* HfNbCoSi$_{2}$ (hafnium niobium cobalt silicide) (C2/m, monoclinic), under biaxial strain of -3% in the (010) plane: PBEsol N(E) within ~0.2 eV of E$_{F}$ 0.576 states/eV per atom, E(ε) − E(0) 26.95 meV/atom, avg. in-plane stress (+ = tension) -10.22 GPa
* LaPdCuLi (R3m): vdW-DF2 computed band gap 0.00 eV
* InGa3Al3Sb7 (R3m): HSE06 (remark: doubtful: it includes the strain energy of another functional's geometry) formation enthalpy -0.25 eV atom⁻¹
* Sn$_{5}$S$_{2}$SeTe$_{2}$ (C2/m, monoclinic): r2SCAN formation enthalpy -0.32 eV atom⁻¹
* Ba$_{6}$MgPbO$_{2}$ (barium magnesium lead oxide) (Fm$\bar{3}$m, cubic), under biaxial strain of +2% in the (001) plane: PET-MAD-S 1.6 (machine-learned potential) E(ε) − E(0) 5.387 meV/atom, avg. in-plane stress (+ = tension) 1.255 GPa
* ordered Li$_{3}$As$_{0.5}$Sb$_{0.5}$ (P$\bar{6}$m2, hexagonal): PET-OMat-S+D3(BJ) (machine-learned potential) (remark: without LO-TO splitting) highest Γ-point phonon frequency 490 cm⁻¹
* Pb3ZnS2Se2 (P3m1): PBEsol volume per atom 30.4 Å³/atom
* PbSn$_{2}$MgTe$_{4}$ (lead tin magnesium telluride) (Pmm2, orthorhombic): PET-OMAD-S (machine-learned potential) lowest ω$_{opt}$(Γ) (< 0 if imaginary) 29.98 cm⁻¹
* WTaCo8Al2 (P3m1): r2SCAN total magnetic moment per atom 1.04 Bohr magnetons per atom
* Pb$_{5}$SnSe$_{3}$S$_{3}$ (P4/mmm, tetragonal): PBEsol lattice parameter along the a axis 4.226 Å, unit-cell edge length c 17.96 Å, density 7.705 g/cm3, average nearest-neighbor distance 2.968 Å
* intermetallic W$_{7}$Ni (I4/mmm, tetragonal), fixed Ta$_{7}$Ni cell: PBEsol (remark: doubtful: the average over energy may be far from the value at the Fermi level itself, and can even change the other way) N(E) within ~0.2 eV of E$_{F}$ 0.820 states/eV per atom
* intermetallic Sr$_{2}$Pd$_{2}$Al (Fdd2, orthorhombic): PBEsol lattice parameter along the a axis 10.24 Å, length of lattice vector b 15.63 Å, unit-cell edge length c 5.984 Å, density 5.759 g/cm3, average nearest-neighbor distance 2.772 Å; vs experiment: a = 10.415, b = 15.582, c = 6.044 Å (293 K, diffraction, on the paper's own axes)
* TiMoCN (P4/mmm, tetragonal): PET-OMAD-S (machine-learned potential) stiffness matrix element C44 115.5 GPa, Poisson's ratio ν$_{H}$ in the Hill approximation 0.278, aggregate compressional wave velocity V$_{P}$ 7.864 km s⁻¹, isotropic aggregate V$_{S}$ 4.358 km s⁻¹, Debye characteristic temperature from elastic data 675.2 K
* Fe$_{2}$Ga$_{2}$Se$_{5}$ (iron gallium selenide) (P$\bar{3}$m1, trigonal), fixed Fe$_{2}$Ga$_{2}$S$_{5}$ cell: HSE06 total magnetic moment per atom 0.89 Bohr magnetons per atom
* IrAsS (Pmn2$_{1}$, orthorhombic): PBEsol imaginary part of the refractive index at 193 nm 2.241
* ordered Sc$_{0.875}$Al$_{0.125}$N (Imm2, orthorhombic), P = 8 GPa: PBEsol volume per atom 12.3 Å³/atom